Crystal & Symmetry & Functional & Volume [Å³/atom] & measured \\
\hline
Ca-Mg-Al compound CaMgAl$_3$ & I$\bar{4}$m2, No. 119 & DFT (r2SCAN) & 22.2 & - \\
thallium indium sulfide (Tl$_3$InS$_2$) & P31m, No. 157 & r2SCAN+rVV10 & 28.0 & - \\
Cu3Au-type HfIr$_3$ & - & DFT (r2SCAN) & 15.3 & volume 15.13 Å³/atom (diffraction) \\
Y2Ge & Pnma & DFT (r2SCAN) & 26.0 & - \\
MgSeO$_4$ (magnesium selenate) & Cmcm, No. 63 & r2SCAN+rVV10 & 11.8 & - \\
tantalum vanadium silicide (Ta$_3$V$_7$Si$_6$) & P$\bar{6}$2m, No. 189 & DFT (PBEsol) & 13.7 & - \\
Ca-Ni compound CaNi$_5$ & P6/mmm, No. 191 & DFT (r2SCAN) & 13.4 & - \\
yttrium aluminum selenide (YAlSe$_3$) & Cmc2$_1$, No. 36 & rev-vdW-DF2 & 27.5 & - \\
Li$_2$O$_6$SnTe & Pnn2, No. 34 & DFT (r2SCAN) & 10.9 & volume 10.89 Å³/atom (diffraction) \\
Cd3Zn2Se4S & Imm2 & r2SCAN+rVV10 & 25.2 & - \\
KMnPO$_4$·H$_2$O & Pmn2$_1$, No. 31 & r2SCAN+U+rVV10 & 11.3 & - \\
FSi$_3$Ta$_5$ & P6$_3$/mcm, No. 193 & DFT (r2SCAN) & 14.8 & - \\